[r2SCANh] zinc-blende lutetium nitride: calculated band gap = 3.23 eV; vs observed: LuN (rock-salt, Fm-3m): band gap = 1.6 eV
[DFT-HSE06] niobium arsenide (NbAs) [I4_1md], -2.4% (100) biaxial strain: calculated band gap = 0.00 eV; vs observed: unstrained NbAs (I41md): band gap = 0 eV (metallic, no gap)
[WC] KNa2InCl6 [R-3]: calculated band gap = 3.66 eV
[DFT-HSE06] 2H-YCuO2 [P6_3/mmc]: calculated band gap = 3.96 eV; vs observed: YCuO2 (phase not stated): optical gap = 3.5 eV
[vdW-DF3-opt2] NaNbO2 [R3m]: calculated band gap = 1.41 eV
[DFT-HSE06] matlockite-type SrFBr [P4/nmm]: calculated band gap = 6.41 eV
[DFT-HSE06] SrCaAu2Ga2 [P-3m1], +1.5% [1-100] uniaxial strain: calculated band gap = 0.00 eV
[r2SCAN+D3(BJ)+SOC] Hg3As2I2 [C2/m], at p = 1 GPa: calculated band gap = 0.00 eV
[DFT-HSE06] Cu3GeS4 [I-42m]: calculated band gap = 0.00 eV
[DFT-r2SCAN] silver lanthanum molybdate (LaAgMo2O8) [I-4], at p = 5 GPa: calculated band gap = 2.62 eV
[PBEsol+DMFT] Ca2RhNiZn [Imm2], at p = 3 GPa: calculated band gap = 0.00 eV
[rVV10] Hf2TaSe3Te3 [P3m1]: calculated band gap = 0.00 eV
[DFT (LDA)] Ti6Sn2O [Fm-3m]: calculated band gap = 0.00 eV
[PBEsol+DMFT] Co4Al3Sn [P4/mmm]: calculated band gap = 0.00 eV
[HSEsol] L10 AuCu: calculated band gap = 0.00 eV
[v2-sregTM] A15 Cr3Ge, -1.5% (111) biaxial strain: calculated band gap = 0.00 eV; vs observed: unstrained Cr3Ge (A15, Pm-3n): band gap = 0 eV (a metal, no gap)
[DFT-HSE06] RbBa2SbO [P4/mmm]: calculated band gap = 0.72 eV
[HISS] TaRuFeZn [Imm2]: calculated band gap = 0.00 eV
[HSE06+D3(BJ)] Tl2Ga2S3Te [P3m1], at p = 1 GPa: calculated band gap = 0.71 eV
[r2SCAN+rVV10] In4TeSe2S [Cm], -4.5% biaxial strain in (100), no Poisson relaxation: calculated band gap = 1.30 eV
[DFT-HSE06] ScNbMoGa [P4mm], +1% biaxial strain in (110), no Poisson relaxation: calculated band gap = 0.00 eV
[r2SCAN+D4] Ca4Cu4SbAs3 [I4mm], at p = 20 GPa: calculated band gap = 0.00 eV
[DFT-PBEsol] ordered In0.5Al0.5Sb [Pmm2]: calculated band gap = 0.46 eV
[DFT-HSE06] mercury sulfide (HgS) [P4_2/mnm]: calculated band gap = 0.50 eV; vs observed: HgS (P3121): band gap = 2.0 eV (red form)